Task: estimate the rev-vdW-DF2 result for PtNb2S6 (space group C2/m) (-2.4% biaxial strain in the (001) plane).
Answer: electronic DOS in a window of about ±0.2 eV centered on the Fermi energy 0.172 states/eV per atom, E_strain 9.265 meV/atom and average in-plane stress (σxx + σyy)/2 (tensile > 0) -3.078 GPa

Q: What does r2SCAN give for CoPtGeSi (space group Pmc21) (+1.8% shear strain between [001] and [100])?
A: The electronic DOS in a window of about ±0.2 eV centered on the Fermi energy is 0.199 states/eV per atom, the E_strain is 1.487 meV/atom and the shearing stress is 1.925 GPa.

Q: What does PBEsol give for Sr2Pd3AuBi4 (space group P-4m2)?
A: The electronic DOS in a window of about ±0.2 eV centered on the Fermi energy is 0.433 states/eV per atom.

Task: estimate the r2SCAN result for hexagonal WO3 (space group P6/mmm) (on the lattice of UO3).
Answer: electronic DOS in a window of about ±0.2 eV centered on the Fermi energy 0.125 states/eV per atom

Q: What does r2SCAN+SOC give for Pd6Cu (space group R-3)?
A: The electronic DOS in a window of about ±0.2 eV centered on the Fermi energy is 1.699 states/eV per atom.

Task: estimate the mBEEF result for rhombohedral HfNb3C3Si (space group R3m).
Answer: electronic DOS in a window of about ±0.2 eV centered on the Fermi energy 0.444 states/eV per atom

Q: What does LDA give for Ba4Ni (space group Fdd2)?
A: The electronic DOS in a window of about ±0.2 eV centered on the Fermi energy is 0.785 states/eV per atom.

Q: What does rVV10 give for trigonal HfWS2Te2 (space group P3m1)?
A: The electronic DOS in a window of about ±0.2 eV centered on the Fermi energy is 0.280 states/eV per atom.

Q: What does r2SCAN give for Sc2InS (space group R3m) (+1.12% shear strain between [0001] and [1-100])?
A: The electronic DOS in a window of about ±0.2 eV centered on the Fermi energy is 0.513 states/eV per atom, the mean Fermi velocity ⟨vF⟩ is 3.800 10⁵ m/s, the E_strain is 0.441 meV/atom and the shearing stress is 0.603 GPa.

Task: estimate the PBEsol result for tetragonal BaNdV2O5 (space group P4/mmm) (on the lattice of BaNdMn2O5) (remark: doubtful).
Answer: electronic DOS in a window of about ±0.2 eV centered on the Fermi energy 1.181 states/eV per atom and electron spin polarization in an energy window around EF 61.68 %

Task: estimate the PBEsol result for orthorhombic Hf4Ti2SiGe3 (space group Amm2) (-2.4% uniaxial strain along [100]).
Answer: electronic DOS in a window of about ±0.2 eV centered on the Fermi energy 0.830 states/eV per atom, E_strain 4.722 meV/atom and longitudinal stress in uniaxial tension (+) or compression (−) -3.717 GPa

Q: What does N12 give for trigonal Ta2TiSiC4 (space group P3m1) (+2% biaxial strain in the (10-10) plane, other dimensions held)?
A: The electronic DOS in a window of about ±0.2 eV centered on the Fermi energy is 0.502 states/eV per atom, the E_strain is 13.39 meV/atom and the average in-plane stress (σxx + σyy)/2 (tensile > 0) is 8.536 GPa.

Task: estimate the HSE06 result for tetragonal Cu3GaTe4 (space group I-42m).
Answer: electronic DOS in a window of about ±0.2 eV centered on the Fermi energy 0.521 states/eV per atom

Q: What does rMS-RPBEl give for tetragonal PtNi4Al5 (space group P4/m) (-3% biaxial strain in the (001) plane, other dimensions held)?
A: The electronic DOS in a window of about ±0.2 eV centered on the Fermi energy is 0.379 states/eV per atom.

Q: What does r2SCAN give for tetragonal CaLaZn (space group I4mm) (+0.8% uniaxial strain along [100])?
A: The electronic DOS in a window of about ±0.2 eV centered on the Fermi energy is 0.869 states/eV per atom, the mean Fermi velocity ⟨vF⟩ is 2.799 10⁵ m/s, the E_strain is 0.351 meV/atom and the longitudinal stress in uniaxial tension (+) or compression (−) is 0.377 GPa.

Task: estimate the r2SCAN result for FePd7 (space group Fm-3m).
Answer: electronic DOS in a window of about ±0.2 eV centered on the Fermi energy 1.031 states/eV per atom, electron spin polarization in an energy window around EF -58.76 %, G_VRH 63.31 GPa, Young's modulus (Voigt–Reuss–Hill average) 170.5 GPa, elastic tensor component C11 237.7 GPa and elastic tensor component C12 158.9 GPa

Task: estimate the OFR2 result for orthorhombic Rh2Ir3Pt3 (space group C222).
Answer: electronic DOS in a window of about ±0.2 eV centered on the Fermi energy 1.278 states/eV per atom

Q: What does LDA give for hexagonal MoNi7 (space group P-6m2) (+1% biaxial strain in the (0001) plane)?
A: The electronic DOS in a window of about ±0.2 eV centered on the Fermi energy is 1.113 states/eV per atom, the E_strain is 3.168 meV/atom and the average in-plane stress (σxx + σyy)/2 (tensile > 0) is 4.604 GPa.

Task: estimate the PBEsol result for orthorhombic Pt3Cu3Ga2 (space group Pmmm).
Answer: electronic DOS in a window of about ±0.2 eV centered on the Fermi energy 0.253 states/eV per atom, G_VRH 71.91 GPa, Young's modulus (Voigt–Reuss–Hill average) 192.7 GPa, Poisson's ratio (Voigt–Reuss–Hill average) 0.340, polycrystalline P-wave velocity 4.579 km s⁻¹ and transverse sound velocity vt of the polycrystalline aggregate 2.254 km s⁻¹

Q: What does rSCAN give for hexagonal TaSi2 (+2% uniaxial strain along [11-20])?
A: The electronic DOS in a window of about ±0.2 eV centered on the Fermi energy is 0.322 states/eV per atom.

Q: What does LDA+SOC give for C15 ZrCr2 (space group Fd-3m)?
A: The electronic DOS in a window of about ±0.2 eV centered on the Fermi energy is 0.686 states/eV per atom.

Q: What does TPSS give for orthorhombic Ti2CuAl (space group Pmmm) (+3% biaxial strain in the (001) plane)?
A: The electronic DOS in a window of about ±0.2 eV centered on the Fermi energy is 0.835 states/eV per atom.

Task: estimate the HSE06 result for tetragonal TiNi (space group P4/nmm).
Answer: electronic DOS in a window of about ±0.2 eV centered on the Fermi energy 0.802 states/eV per atom and mean Fermi velocity ⟨vF⟩ 2.878 10⁵ m/s

Q: What does LDA give for tetragonal Hf3Mn2Pd (space group P4/mmm) (+2% biaxial strain in the (110) plane)?
A: The electronic DOS in a window of about ±0.2 eV centered on the Fermi energy is 0.619 states/eV per atom.

Q: What does MS2 give for rhombohedral ScPdCu3Ni (space group R3m)?
A: The electronic DOS in a window of about ±0.2 eV centered on the Fermi energy is 0.409 states/eV per atom.

Task: estimate the SCAN result for rhombohedral Pd6Se (space group R-3m) (on the lattice of Pd6Te).
Answer: electronic DOS in a window of about ±0.2 eV centered on the Fermi energy 0.797 states/eV per atom

Q: What does r2SCAN give for CaC2-type YC2 (-2% uniaxial strain along [110])?
A: The electronic DOS in a window of about ±0.2 eV centered on the Fermi energy is 0.241 states/eV per atom, the mean Fermi velocity ⟨vF⟩ is 9.612 10⁵ m/s, the E_strain is 3.760 meV/atom and the longitudinal stress in uniaxial tension (+) or compression (−) is -4.581 GPa.

Task: estimate the mTASK result for D019 Fe3Ga (spins up-up-down).
Answer: electronic DOS in a window of about ±0.2 eV centered on the Fermi energy 0.720 states/eV per atom, electron spin polarization in an energy window around EF 20.92 % and largest local magnetic moment (spin contribution) 3.031 μ_B
In the lab, Fe3Ga (Fm-3m) shows an ordered moment of 1.7 μB (for Fe).

Q: What does optPBE-vdW give for Pd3AuZn (space group C2/c)?
A: The electronic DOS in a window of about ±0.2 eV centered on the Fermi energy is 0.434 states/eV per atom.

Task: estimate the SOGGA result for tetragonal ScTiAg4 (space group P4/mmm) (on the lattice of ScTiCu4).
Answer: electronic DOS in a window of about ±0.2 eV centered on the Fermi energy 0.377 states/eV per atom, electron spin polarization in an energy window around EF 14.18 % and largest local magnetic moment (spin contribution) 0.321 μ_B

Q: What does PBEsol give for tetragonal RhCo6Pt (space group P4/mmm)?
A: The electronic DOS in a window of about ±0.2 eV centered on the Fermi energy is 1.291 states/eV per atom, the electron spin polarization in an energy window around EF is -50.68 % and the largest local magnetic moment (spin contribution) is 1.779 μ_B.

Task: estimate the optB86b-vdW result for orthorhombic Hf2ZrVN4 (space group Pmmm).
Answer: electronic DOS in a window of about ±0.2 eV centered on the Fermi energy 0.527 states/eV per atom and largest local magnetic moment (spin contribution) 0.000 μ_B